DFT results

Compound & Symmetry & System & Theory & Result & experiment \\
\hline
tetragonal FeVO$_4$ & #82 & - & r²SCAN+U & volume 21.8 A^3/atom & FeVO4 (Cmcm): volume 11.86 Å³/atom (diffraction) \\
triclinic Ag$_2$Ge$_2$RuS$_5$ & #1 & - & r²SCAN+rVV10 & E$_{form}$ -0.33 eV per atom & - \\
cubic Mn$_2$TaSi & #225 & - & r2SCAN & net spin moment 0.25 μ_B/atom & - \\
CrGe4 & P-3m1 & - & r2SCAN & crystallographic density D$_x$ 5.41 g/cm^3; decomposition energy ΔE$_d$ (compound minus competing phases) 27 meV per atom; atomization energy per atom 3.78 eV per atom; total DOS at the Fermi energy 0.04 per eV per atom & - \\
TiGeMoO6 & Cmmm & - & r²SCAN+U & E$_{form}$ -2.39 eV per atom & - \\
tetragonal CoSe & #136 & - & r²SCAN+rVV10 & calculated band gap 0.39 eV & - \\
isokite (CaMg(PO$_4$)F) & - & - & r2SCAN & E$_{form}$ -3.23 eV per atom & - \\
La2Cr2O5 & P42/m & - & r²SCAN+U & crystallographic density D$_x$ 6.10 g/cm^3; decomposition energy ΔE$_d$ (compound minus competing phases) 139 meV per atom & - \\
hexagonal Mo$_5$N$_6$ & #182 & - & r2SCAN & net spin moment 0.00 μ_B/atom & - \\
ScRh3O6 & Pc & - & r2SCAN & net spin moment 0.00 μ_B/atom & - \\
rhombohedral Ta$_3$O & #167 & - & r2SCAN & net spin moment 0.00 μ_B/atom & - \\
tetragonal ZrVSbO$_7$ & #131 & - & r²SCAN+rVV10 & crystallographic density D$_x$ 4.68 g/cm^3; decomposition energy ΔE$_d$ (compound minus competing phases) 270 meV per atom; atomization energy per atom 5.64 eV per atom & - \\
Sc4In2O9 & P-3c1 & - & r2SCAN & net spin moment 0.00 μ_B/atom & - \\
ZnScO2 & R-3m & - & r2SCAN & volume 12.2 A^3/atom & - \\
orthorhombic V$_2$Pd$_7$Te$_2$ & #38 & - & PBEsol & crystallographic density D$_x$ 9.82 g/cm^3; decomposition energy ΔE$_d$ (compound minus competing phases) 66 meV per atom; total DOS at the Fermi energy 0.79 per eV per atom & - \\
Li4Pt9H27 & P-3m1 & - & r2SCAN & calculated band gap 0.00 eV & - \\
trigonal Ti$_3$N & #163 & - & r2SCAN & net spin moment 0.00 μ_B/atom & - \\
La2CoSb3 & P4mm & - & r²SCAN+rVV10 & net spin moment 0.00 μ_B/atom & - \\
monoclinic BaMnRuH$_6$ & #9 & - & HSE06 & calculated band gap 2.46 eV & - \\
LiVSiO4 & Cmcm & - & HSE06 & calculated direct gap E$_g$^dir 3.40 eV & - \\
rhombohedral Fe$_2$WO$_6$ & #160 & - & r²SCAN+U & crystallographic density D$_x$ 5.24 g/cm^3; decomposition energy ΔE$_d$ (compound minus competing phases) 147 meV per atom & - \\
cubic Y$_3$VPd$_{12}$ & #229 & - & r2SCAN & rigidity modulus 62 GPa; Young modulus 163 GPa & - \\
tetragonal CuGa$_3$P$_2$S$_2$ & #115 & light: 638, lifetime: 1, gap: G0W0, bands: semilocal & AMSET (on r²SCAN's bands) & electron mobility in the cell 745.9 cm² V⁻¹ s⁻¹; μ$_h$ in the photovoltaic cell 64.3 cm² V⁻¹ s⁻¹ & - \\
cubic Ba$_3$PbSe$_4$ & #221 & - & r²SCAN+rVV10 & volume 34.3 A^3/atom & - \\